Simulation summary

[DFT-LDA] PdBe2 (space group #227): volume = 9.6 Å³/atom
[r2SCAN meta-GGA] Na3PO4 (space group #161): volume = 12.2 Å³/atom
[r2SCAN+rVV10] Rb9In4As7 (space group #64): volume = 34.4 Å³/atom
[HSE06 hybrid DFT] Na2AlGeO3N (space group #31): volume = 12.8 Å³/atom
[r2SCAN meta-GGA] TlBa2LaTi4O12 (space group #38): volume = 12.9 Å³/atom
[r2SCAN+U] CaYFeO4 (space group #36): volume = 12.4 Å³/atom
[r2SCAN meta-GGA] HfZrRu2 (space group #225): volume = 17.1 Å³/atom
[r2SCAN+rVV10] HfNbWO6(AsO4) (space group #3): volume = 13.2 Å³/atom
[r2SCAN+U] MnF2 (space group Pca21): volume = 11.8 Å³/atom; vs measured: MnF2 (P42/mnm): volume = 13.10 Å³/atom (diffraction)
[HSE06 hybrid DFT] LaTa3O6 (space group #182): volume = 13.5 Å³/atom
[r2SCAN meta-GGA] PtSnO4 (space group #13): volume = 11.4 Å³/atom
[r2SCAN+rVV10] Cs2HgZn2SnTe6 (space group #15): volume = 37.6 Å³/atom
[r2SCAN meta-GGA] Sc2GeO5 (space group C2/c): volume = 12.7 Å³/atom; vs measured: volume = 12.69 Å³/atom (diffraction)
[HSE06 hybrid DFT] Y2Pt2O7 (space group #74): volume = 11.8 Å³/atom
[r2SCAN meta-GGA] Ba4Zr3O10 (space group #139): volume = 15.7 Å³/atom
[r2SCAN meta-GGA] BiVTeO6 (space group #113): volume = 14.0 Å³/atom